First-principles data

Mg3I5Cl (P31m) was studied in r2SCAN meta-GGA, where its theoretical band gap equals 4.3 eV.
AlCo4SiO8 (F-43m) was studied in DFT (PBEsol), where its formation energy equals -1.6 eV per atom.
A 2D form of CrMoO5S (Pm) (2-layer slab) was studied in PBE+D3(BJ) (remark: doubtful), where its cleavage energy equals 0.3 J/m².
Within DFT-LDA, the (111) surface of cubic Ag2O (Pn-3m) (8.3 Å film) is found to have an electron affinity of 5.2 eV.
A (100)-oriented surface of tantala (Ta2O5) (Pmmn) (slab thickness = 7.7 Å) was studied in HSE06@PBE, where its theoretical band gap equals 4.5 eV. Measurements on bulk Ta2O5 (Amm2) find a band gap of 4.0 eV (powder, diffuse reflectance).
A (100)-oriented surface of BVS4 (I-4) (slab thickness = 5.1 Å) was studied in DFT (PBE) (remark: doubtful: it includes the strain energy of another functional's geometry), where its surface energy equals -0.1 J/m².
A (100)-oriented surface of PdFeAs2Se2 (P21) (slab thickness = 17.5 Å) was studied in DFT (PBEsol) (remark: doubtful), where its surface energy equals 1.0 J/m².
Within DFT (PBEsol), a thin (0001)-oriented layer of cobalt (Co) (t ≈ 14 Å, outermost Co atoms replaced with Ni) is found to have a density of states within about 0.2 eV of the Fermi level of 1.102 states/eV per atom, a spin polarisation near the Fermi level of -70.35 % and a largest spin moment on one atom of 1.721 μB.
A sheet of WMoO6 (Amm2) (1 layer) was studied in DFT-LDA (remark: doubtful: the gap is so narrow that the bands may be crossed or inverted), where its theoretical band gap equals 0.0 eV.
A (110)-oriented surface of boron nitride (BN) (F-43m) (slab thickness = 9.0 Å) was studied in DFT (PBE), where its surface energy equals 2.8 J/m².
Sb3AsP4 (P1) was studied in PET-MAD-S 1.6+D3(BJ) (machine-learned potential) (remark: doubtful: it relaxed to a cell whose proportions differ from the given one's by over 8%), where its volume equals 24 Å³ per atom.
Within r2SCAN meta-GGA, a (11-20)-oriented surface of ordered Sc0.5Ga0.5N (P3m1) (slab thickness = 8.4 Å) is found to have an electron affinity of 2.3 eV.
A (0001)-oriented surface of quartz-type germania (slab thickness = 9.5 Å) was studied in DFT (PBEsol), where its electron affinity equals 4.7 eV.
platinum gold tin germanide (PtAuSn3Ge5) (P1) was studied in PET-OMat-S (machine-learned potential), where its bulk modulus equals 61 GPa.
A neutral N vacancy defect (site 6 of 8) in ordered In0.375Al0.625N (Pm) (supercell of 32 atoms) was studied in HSE06 hybrid DFT (remark: doubtful: the moment doesn't fit the electron count, so bands are partly filled on this k-mesh), where its theoretical widest gap near the Fermi level equals 2.216 eV, its theoretical gap between filled and empty levels equals 0.000 eV, its net spin moment of the cell equals 0.750 μB and its largest spin moment on one atom equals 0.023 μB.
Within DFT (PBE), a (010)-oriented surface of orthorhombic platinum silicide (slab thickness = 5.4 Å) is found to have a work function of 4.8 eV. In the lab, PtSi (Pnma) shows a work function of 5.4 eV (300 K).
Within r²SCAN+rVV10, a neutral Se-on-Te antisite defect (site 4 of 5) in Sb6SeTe8 (Cm) (supercell of 30 atoms) is found to have a theoretical widest gap near the Fermi level of 0.313 eV and a theoretical gap between filled and empty levels of 0.313 eV.
Within MACE-MPA-0 (machine-learned potential), Ag2In3 (P-3m1) is found to have an elastic constant C44 of 8.75 GPa, a Poisson's ratio (Hill average) of 0.442, a longitudinal speed of sound in a polycrystal of 2.602 km/s, a transverse speed of sound in a polycrystal of 0.842 km/s and an elastic Debye temperature of 99.22 K.
Within DFT (PBEsol), a (010)-oriented surface of gallium aluminum phosphide (GaAl2P3) (Imm2) (slab thickness = 5.8 Å) is found to have an ionization potential of 5.5 eV.
Within r2SCAN meta-GGA, a (111)-oriented surface of intermetallic CuNi3 (Pm-3m) (slab thickness = 4.0 Å) is found to have a theoretical band gap of 0.0 eV.
Within DFT-LDA, galena (lead(II) sulfide) is found to have a volume of 25 Å³ per atom. As measured, it has a volume of 25.86 Å³/atom (120 K, diffraction).
Within r2SCAN meta-GGA, Bi substituting for Te in NbWSe3Te (P3m1) (25% Bi) is found to have a density of states within about 0.4 eV of the Fermi level of 0.341 states/eV per atom.
A (111)-oriented surface of gold (Au) (Fm-3m) (slab thickness = 11.8 Å) was studied in r2SCAN meta-GGA, where its mean distance to the nearest neighbour equals 2.904 Å, its distance between the film's outermost nuclei equals 9.498 Å and its shortest distance between two atoms equals 2.894 Å.
A (11-20)-oriented surface of CuPt-ordered InAs0.5Sb0.5 (slab thickness = 8.9 Å) was studied in r2SCAN meta-GGA, where its theoretical band gap equals 1.0 eV. Experimentally, InAs0.5Sb0.5 (alloy, zinc blende, F-43m) has a band gap of 0.11 eV (film, 5 K, magneto-infrared transmission).